First-principles data

Formula & Space group & System & Functional & Remark & Result & experimental value \\
\hline
AlIn2P2Sb & #119 & under biaxial strain of -0.75% in the (001) plane & DFT-r2SCAN & - & minimum optical phonon frequency ω_min at the Γ point (imaginary modes negative) 46.90 cm-1 & - \\
C3GePb4 & #38 & under biaxial strain of -1% in the (010) plane & DFT-r2SCAN & - & electronic density of states near the Fermi level (within about 0.2 eV) 0.171 states/eV per atom; E_strain 1.961 meV atom⁻¹; mean in-plane stress σ∥ (positive = tensile) -1.361 GPa & - \\
GeHgSe2 & #31 & under biaxial strain of +1.2% in the (001) plane & DFT-PBEsol & - & unit-cell edge length a 3.963 Å; b 4.615 Å; cell parameter along the c axis 10.46 Å; D_calc 7.486 g/cc; average nearest-neighbour interatomic distance 2.483 Å; shortest Se–neighbor distance in the first coordination shell 2.413 Å & - \\
Ga2InO6Sc & #146 & under biaxial strain of +2.25% in the (0001) plane & DFT-PBEsol & - & unit-cell edge length a 5.338 Å; cell parameter along the c axis 13.52 Å; D_calc 5.903 g/cc; average nearest-neighbour interatomic distance 1.992 Å; shortest O–neighbor distance in the first coordination shell 1.957 Å; longest O–neighbour distance in the first coordination sphere 2.266 Å & - \\
AlGaIn2O6 & #44 & - & PBE0@PBE & - & calculated Eg 4.47 eV & - \\
BiSbSeTe2 & #12 & under biaxial strain of -1.5% in the (100) plane & PBE+D3(BJ) & - & average volume per atom 30.2 Å3/atom & - \\
HfO2 (hafnia) & #137 & pressurized to 9 GPa & vdW-DF-cx & doubtful: it includes the strain energy of another functional's geometry & ΔH relative to the CaF₂-type structure -13.07 meV atom⁻¹ & - \\
HfSnTe6Zr & #156 & - & PBE+D3(BJ) & - & D_calc 7.201 g/cc; average nearest-neighbour interatomic distance 2.903 Å; unit-cell edge length a 3.958 Å; cell parameter along the c axis 19.62 Å; average of the 3 shortest interatomic distances from the Te site 2.903 Å & - \\
La2N2S2Sn & #187 & - & DFT-r2SCAN & - & unit-cell edge length a 3.707 Å; cell parameter along the c axis 12.08 Å; D_calc 5.646 g/cc; average nearest-neighbour interatomic distance 2.509 Å; shortest Sn–neighbor distance in the first coordination shell 2.140 Å; longest Sn–neighbour distance in the first coordination sphere 2.140 Å & - \\
Rb5CuSe3 & P-62m & +3% biaxial strain in the (11-20) plane & DFT-PBE & - & minimum optical phonon frequency ω_min at the Γ point (imaginary modes negative) 27.65 cm-1 & - \\
CdMgTe2 & #115 & - & r²SCAN+rVV10 & - & formation energy from the elements -0.77 eV/atom & - \\
CoF6InK & #74 & - & PBE+U & - & formation energy from the elements -2.74 eV/atom & - \\
Ge3Si5 & #25 & under biaxial strain of +3% in the (001) plane & DFT-r2SCAN & - & average volume per atom 21.9 Å3/atom & - \\
CrN & I4/mmm & - & DFT-PBE & - & Debye temperature from elastic constants 812.5 K & - \\
CdInGaSe4 & I-4 & -3% biaxial strain in the (110) plane & DFT-r2SCAN & - & cell parameter along the c axis 11.07 Å; D_calc 5.521 g/cc; average nearest-neighbour interatomic distance 2.467 Å; shortest Se–neighbor distance in the first coordination shell 2.401 Å; longest Se–neighbour distance in the first coordination sphere 2.663 Å; perpendicular strain ε⊥ along the (110) normal 1.957 % & - \\
Ag3CuO2 & #166 & - & DFT-PBEsol & - & formation energy from the elements -0.15 eV/atom & - \\
Li5Ta4O8 & F-43m & - & SevenNet-l3i5 (machine-learned potential) & without LO-TO splitting & maximum zone-center phonon frequency (no LO-TO splitting) 704 cm-1 & - \\
AgAuPd2 & #225 & - & DFT-PBE & - & minimum optical phonon frequency ω_min at the Γ point (imaginary modes negative) 115.2 cm-1 & - \\
Fe3Ni2 & #123 & under biaxial strain of -2% in the (001) plane & DFT-PBEsol & - & unit-cell edge length a 2.393 Å; cell parameter along the c axis 18.43 Å; D_calc 8.962 g/cc; average nearest-neighbour interatomic distance 2.393 Å; shortest Fe–neighbor distance in the first coordination shell 2.393 Å; longest Fe–neighbour distance in the first coordination sphere 2.582 Å & - \\
YTaO4 (yttrium tantalate) & #119 & - & PBE0 & - & calculated minimum vertical band gap 5.309 eV & YTaO4 (C2/c): band gap = 5.0 eV (transmittance) \\
Hf3Si4C3Ge4 & R3m & - & DFT-r2SCAN & doubtful: it includes the strain energy of another functional's geometry & formation energy from the elements 0.19 eV/atom & - \\
As3GaIn2 & #44 & cell parameters taken from In2GaP3 & DFT-r2SCAN & - & minimum optical phonon frequency ω_min at the Γ point (imaginary modes negative) 44.29 cm-1 & - \\
In2PSb & R3m & +0.75% uniaxial strain along [0001] & DFT-PBEsol & - & electronic density of states near the Fermi level (within about 0.2 eV) 0.049 states/eV per atom; E_strain 0.322 meV atom⁻¹; uniaxial stress σ (positive in tension) 0.643 GPa & - \\
AgORb & #139 & -1.5% (100) biaxial strain, out-of-plane dimension fixed & GLLB-SC & doubtful & direction-averaged hole mass mh (harmonic mean) 3.656 m₀ & - \\